LaThW₂B₈ in Amm2, (001) plane strained biaxially by -1.5% by SevenNet-0 (machine-learned potential) => volume 11 Å³ per atom
ferric titanate (Fe₂TiO₅) in Cmc2₁ by PBE => volume 12 Å³ per atom [expt.: Fe2TiO5 (C2/c): volume 10.43 Å³/atom (diffraction)]
wurtzite zinc(II) oxide by CHGNet 0.3.0 (machine-learned potential) => volume 12 Å³ per atom [expt.: volume 11.90 Å³/atom (293 K, diffraction)]
rock-salt germanium monosulfide in Fm3̄m by PBE => volume 20 Å³ per atom [expt.: GeS (Pnma): volume 20.48 Å³/atom (diffraction)]
Ti₃Co₂Ni₂Si₅ in Pmm2 by PBE => volume 14 Å³ per atom
boron phosphide (BP) in Fmm2 by rev-vdW-DF2 => volume 16 Å³ per atom [expt.: BP (F-43m): volume 11.68 Å³/atom (diffraction)]
WMo2S6 in Cm, +0.75% uniaxial strain along [010] by GFN1-xTB (tight binding) => volume 17 Å³ per atom
ThCoGa₄ in Cmcm by r2SCAN+SOC => volume 18 Å³ per atom